{"compound": "rhombohedral Al3Ga4InN8", "space_group": "No. 160", "method": "DFT-r2SCAN", "formation energy [eV/atom]": -0.89}
{"compound": "HfWTi2C4", "space_group": "Pmmm", "method": "r2SCAN+SOC", "DOS within ~0.2 eV of E_F [states/eV per atom]": 0.319}
{"compound": "wurtzite GaP", "space_group": "P63mc", "system": "+1.6% uniaxial strain along [11-20], other dimensions held", "lab value": "GaP (wurtzite, P63mc): band gap 2.13 eV (nanostructure, 4 K)", "method": "DFT (LDA)", "computed min. direct gap [eV]": 1.103}
{"compound": "monoclinic AuPS2", "space_group": "No. 6", "system": "(100) in-plane biaxial strain of +2%, no out-of-plane cell relaxation", "method": "rVV10", "lowest q = 0 optical phonon frequency ν_opt (minus sign if imaginary) [cm⁻¹]": 78.20}
{"compound": "tetragonal Al2AgNiRu", "space_group": "No. 107", "system": "(001) in-plane biaxial strain of +2.25%, no out-of-plane cell relaxation", "method": "r2SCAN+rVV10", "remark": "doubtful: the average over energy may be far from the value at the Fermi level itself, and can even change the other way", "DOS within ~0.2 eV of E_F [states/eV per atom]": 0.390}
{"compound": "BaCaLa2Au", "space_group": "P4/mmm", "method": "PET-OMAD-S (machine-learned potential)", "formation energy [eV/atom]": -0.12}
{"compound": "SnSi9", "space_group": "Imm2", "method": "DFT-r2SCAN", "volume [A^3/atom]": 21.3}
{"compound": "monoclinic AcLa2Na3Te6", "space_group": "No. 12", "method": "PET-OMat-S (machine-learned potential)", "Voigt–Reuss–Hill shear modulus [GPa]": 14.00, "Hill Young's modulus E_H [GPa]": 35.33, "maximum phonon frequency at Γ (simulation cell) [cm⁻¹]": 144.7, "excess enthalpy over a mechanical mixture of R-3m NaAcTe2 and R-3m NaLaTe2 [meV per atom]": 1.635, "Voigt-Reuss-Hill Poisson ratio ν_VRH": 0.262, "longitudinal sound speed in the polycrystalline material [km s⁻¹]": 2.900}
{"compound": "orthorhombic Zr3SeS", "space_group": "No. 63", "method": "DFT-HSE06", "computed E_g [eV]": 0.00}
{"compound": "SrAg2PbCl6", "space_group": "R-3", "system": "at 1.5 GPa", "method": "SCAN+rVV10", "volume [A^3/atom]": 26.6}
{"compound": "tetragonal CrVMoNbC2", "space_group": "No. 99", "method": "DFT-PBEsol", "volume [A^3/atom]": 11.3}
{"compound": "orthorhombic TiMo2Si3", "space_group": "No. 38", "method": "MACE-MPA-0 (machine-learned potential)", "lowest q = 0 optical phonon frequency ν_opt (minus sign if imaginary) [cm⁻¹]": 104.0}